Calculated properties

Formula, Symmetry, Case, lab value, Theory, Remark, Theoretical bandgap energy [eV]
MgZn5O6, R3, -1% biaxial strain in the (0001) plane, -, PBE, -, 1.1
LiGaO2, Pna21, +1% biaxial strain in the (010) plane, unstrained LiGaO2 (Pna21): band gap 5.2 eV, HSE06@PBE, -, 4.8
Al2AsSb, P3m1, +1% biaxial strain in the (0001) plane, -, HSE06@PBE, -, 0.8
orthorhombic Ti2TaVS8, "Cmm2, No. 35", "+1.5% biaxial strain in the (100) plane, other dimensions held", -, PBEsol, -, 0.0
zinc monoselenide (ZnSe), -, "+1% biaxial strain in the (001) plane, other dimensions held", "unstrained ZnSe (zincblende, F-43m): band gap 2.7 eV (298 K)", GW (G0W0@PBEsol), -, 1.9
hexagonal WTaSe2Te2, "P-6m2, No. 187", +0.8% uniaxial strain along [1-100], -, optB86b-vdW, -, 0.0
orthorhombic AlB5N6, "Amm2, No. 38", -, -, PBE0@PBE, -, 4.6
Fe6Co5Ni, Cmmm, -, -, PBE, -, 0.0
trigonal Ga2AlPAs2, "P3m1, No. 156", +2.4% uniaxial strain along [0001], -, GLLB-SC, -, 1.3
MgZnO2, R-3m, +1.6% biaxial strain in the (0001) plane, "Mg0.5Zn0.5O (alloy): band gap 4.5 eV (film, metastable solid solution)", PBE+D3, -, 2.3
trigonal TiMoSe4, "P-3m1, No. 164", -, -, LDA, -, 0.0
orthorhombic Ga4P3As, "Amm2, No. 38", "+2.25% uniaxial strain along [100], other dimensions held", "GaP0.75As0.25 (alloy, F-43m): band gap 2.12 eV (300 K, indirect, single-crystal epitaxial film, optical measurement)", HSE06@PBE, -, 1.9
WMo3S8, Cm, -, -, HSE06@PBE, "doubtful: the k-points may have missed a band edge, or a crossing of bands", 1.3
orthorhombic W3MoGeSi7, "Pmm2, No. 25", +2.25% shear strain between [001] and [010], -, r²SCAN, -, 0.0
cubic MgZnAl4O8, "F-43m, No. 216", +3.6% biaxial strain in the (001) plane, -, HSE06@PBE, -, 5.8
orthorhombic AlBN2, "Pmm2, No. 25", -, -, LDA, -, 2.7
hexagonal KHfAsCl2, "P-6m2, No. 187", -, -, r²SCANh, -, 1.3
Pd3Cd3Sb2, Pm, -, -, PBEsol, -, 0.0
tetragonal BaSnNb2O6, "P4/mmm, No. 123", -, -, PBEsol, -, 0.0
tetragonal aluminium orthophosphate (AlPO4), "I-4, No. 82", -1.5% biaxial strain in the (001) plane, unstrained AlPO4 (phase not stated): optical gap 8.1 eV, GLLB-SC, -, 10.4
tetragonal titanium(IV) oxide (TiO2), "P4_2/nmc, No. 137", -, TiO2 (phase not stated): band gap 3.2 eV (pure), HSE03, -, 3.7
cubic Cs2LiInBr6, "Fm-3m, No. 225", -, -, HSE06, -, 2.7
tetragonal BaNi2As2, -, -1.5% uniaxial strain along [001], "unstrained BaNi2As2 (I4/mmm): band gap 0 eV (metallic, no gap)", PBEsol, -, 0.0
trigonal BaSr2Ti3O9, "P-3m1, No. 164", -, -, r²SCAN, -, 2.2
rhombohedral Al2NP, "R3m, No. 160", -0.8% uniaxial strain along [1-100], -, HSE06, -, 0.2
trigonal ScCu2GaO4, "P-3m1, No. 164", -, -, WC, -, 1.0
cubic perovskite rubidium trifluorozincate, -, "+1.5% biaxial strain in the (111) plane, other dimensions held", -, HSE06@PBE, -, 5.9
monoclinic FeZnAsCl, "Cm, No. 8", "+2.4% biaxial strain in the (001) plane, other dimensions held", -, PBE+D3(BJ), -, 0.0
tetragonal Rb3CrBr6, "I4/mmm, No. 139", -, -, LDA+U, -, 1.6
tetragonal carbon dioxide (CO2), "P4_32_12, No. 96", -, -, PBE0@PBE, -, 9.8
monoclinic GeSiO4, "C2, No. 5", -, -, GLLB-SC, -, 6.9
monoclinic Ta3VO10, "Pm, No. 6", -1% uniaxial strain along [100], -, PBE, -, 1.4